Calculated properties

compound; symmetry; case; functional; remark; result; experimental value
trigonal ordered Ge0.25Si0.75; P3m1; -; GFN1-xTB (tight binding); without LO-TO splitting; highest optical phonon frequency at Γ 448 1/cm; Ge0.25Si0.75 (diamond-type random alloy, Fd-3m): highest zone-centre phonon = 502 cm⁻¹ (film, 300 K, Raman scattering)
tetragonal Na2AgInP2; P-4m2; -; PET-OMAD-S (machine-learned potential); -; K0 43 GPa; -
tetragonal barium aluminum tantalate; P4/mmm; -; DFT (PBE); -; "lowest zone-center optical phonon frequency (negative if imaginary) 96.29 1/cm; direction-averaged optical dielectric constant 4.900; static refractive index n(0) averaged over directions 2.214"; -
CuInTe2; I-42d; -; DFT (PBE); -; mean atomic volume 31.3 Å^3/atom; volume = 29.33 Å³/atom (diffraction)
monoclinic ordered In0.5Ga0.5N; Cm; -; DFT (PBE); -; calculated lowest direct bandgap 0.475 eV; In0.5Ga0.5N (alloy, wurtzite, P63mc): band gap = 1.75 eV (film, 295 K, optical absorption)
rhombohedral ordered Mg0.2Hg0.2Cd0.6S; R3m; -; DFT (PBEsol); -; mean atomic volume 24.5 Å^3/atom; -
MgGeSi2P4; I-4; -; PET-OMat-S (machine-learned potential); without LO-TO splitting; highest optical phonon frequency at Γ 463 1/cm; -
tetragonal Cu2TiPd; P4/mmm; -; DFT (PBEsol); -; mean atomic volume 13.5 Å^3/atom; -
monoclinic CrMoB8; C2/m; -; MS2; -; density of electronic states g(E) within roughly 0.2 eV on either side of the Fermi level 0.110 states/eV per atom; -
monoclinic AgIn; Pm; under biaxial strain of +1.6% in the (001) plane; r2SCAN meta-GGA; -; "density of electronic states g(E) within roughly 0.2 eV on either side of the Fermi level 0.298 states/eV per atom; strain energy 2.754 meV per atom; average in-plane stress (tensile positive) 1.237 GPa"; -
Bi4Te3SSe2; Pm; -3% uniaxial strain along [001], other dimensions held; PET-MAD-S 1.6+D3(BJ) (machine-learned potential); -; "strain energy 3.791 meV per atom; tension-positive uniaxial stress -1.392 GPa"; -
trigonal CoAl2; P-3m1; -; DFT-LDA; -; magnetic moment 0.14 μB per atom; -